DFT results

Within PET-OMAD-S (machine-learned potential), rhombohedral Ga₄PN₂Sb [#160] is found to have a V/N of 16.8 Å3/atom.

Within HSE06 hybrid DFT, SiGeN2O [P1] is found to have a V/N of 12.2 Å3/atom.

Within vdW-DF-cx, orthorhombic LuGaTe₃ [#36] is found to have a V/N of 32.8 Å3/atom.

Within rMS-RPBEl, Sb2Al2N3P [P3m1] is found to have a V/N of 15.6 Å3/atom.

Within MACE-MPA-0 (machine-learned potential), Ba4Cd2Bi3As [Cm] is found to have a V/N of 39.3 Å3/atom.

Within HSE06 hybrid DFT, tetragonal PtAu₄ [#87] ((100) in-plane biaxial strain of -0.75%) is found to have a V/N of 16.9 Å3/atom.

Nb9FeRu2 [C2/m] was studied in DFT-LDA, where its V/N equals 15.8 Å3/atom.

Within PET-MAD-S 1.6 (machine-learned potential), Zn4CdS2Te3 [Cm] is found to have a V/N of 25.9 Å3/atom.

rhombohedral Ge₃S₂SeTe₃ [#146] was studied in rVV10, where its V/N equals 27.0 Å3/atom.

Within HSE06 hybrid DFT, orthorhombic Mo₂WAl₉ [#69] is found to have a V/N of 14.9 Å3/atom.

hexagonal YTlSe₂ [#194] was studied in PET-OMat-S (machine-learned potential), where its V/N equals 29.5 Å3/atom.

Within optB88-vdW, monoclinic NaAgAu₂Se₂ [#12] is found to have a V/N of 26.3 Å3/atom.

Within Stillinger-Weber (force field), rhombohedral Hg₂Zn₃Se₄Te [#160] (at 2 gigapascals) is found to have a V/N of 25.2 Å3/atom.

Within GFN1-xTB (tight binding), tetragonal SnSi₂ [#141] ((110) in-plane biaxial strain of +1.6%) is found to have a V/N of 25.3 Å3/atom.

Within DFT (PBEsol), tetragonal YC2 [I4/mmm] (+2% biaxial strain in the (001) plane) is found to have a V/N of 14.0 Å3/atom. Experiment gives unstrained YC2 (I4/mmm) a volume of 13.95 Å³/atom (diffraction).

orthorhombic Pd₉AlIn₂ [#71] ((001) in-plane biaxial strain of +1.6%) was studied in PET-MAD-S 1.6 (machine-learned potential), where its V/N equals 15.7 Å3/atom.